Simulation summary

Crystal	Space group	Functional	Cell volume per atom [A^3/atom]	experimental value
rhombohedral TaVMoWO<sub>11</sub>	R3m, #160	DFT (LDA)	14.2	-
tetragonal YScInN<sub>3</sub> (yttrium scandium indium nitride)	I4mm, #107	DFT-PBEsol	12.8	-
alpha-HfNBr	-	PET-OMAD-S+D3(BJ) (machine-learned potential)	19.7	volume 21.12 Å³/atom (diffraction)
TiNbO4	I-4m2	CHGNet 0.3.0 (machine-learned potential)	12.6	-
monoclinic ordered SnS<sub>1.5</sub>Se<sub>0.5</sub>	Cm, #8	PET-OMAD-S+D3(BJ) (machine-learned potential)	21.7	-
trigonal MgCd<sub>2</sub>ZnS<sub>4</sub> (magnesium cadmium zinc sulfide)	P3m1, #156	MACE-MPA-0 (machine-learned potential)	24.0	-
PtS2	P-3m1	PBE+D3(BJ)	17.3	volume 18.26 Å³/atom (diffraction)
hcp Ag	P6<sub>3</sub>/mmc, #194	EAM (force field)	17.0	volume 17.81 Å³/atom (diffraction)
orthorhombic ordered Ta<sub>0.5</sub>Nb<sub>0.5</sub>P	Imm2, #44	DFT-r2SCAN	15.9	-
rhombohedral Li<sub>2</sub>TaNbO<sub>6</sub> (lithium tantalum niobium oxide)	R-3, #148	DFT-PBE	10.8	-
dhcp Al	P6<sub>3</sub>/mmc, #194	EAM (force field)	16.9	Al (Fm-3m): volume 16.60 Å³/atom (diffraction)
ferroelectric orthorhombic ZrO<sub>2</sub>	-	DFT-PBE	11.6	volume 11.28 Å³/atom (diffraction)
hexagonal Ta<sub>6</sub>In<sub>5</sub> intermetallic	P6<sub>3</sub>/mmc, #194	SevenNet-0 (machine-learned potential)	20.5	-
Ga3AlP2As2	Cm	PET-OMAD-S (machine-learned potential)	21.5	-
InN	F-43m	BLYP	17.1	InN (P63mc): volume 15.39 Å³/atom (diffraction)
InAlAsSb	P3m1	DFT-PBEsol	28.5	-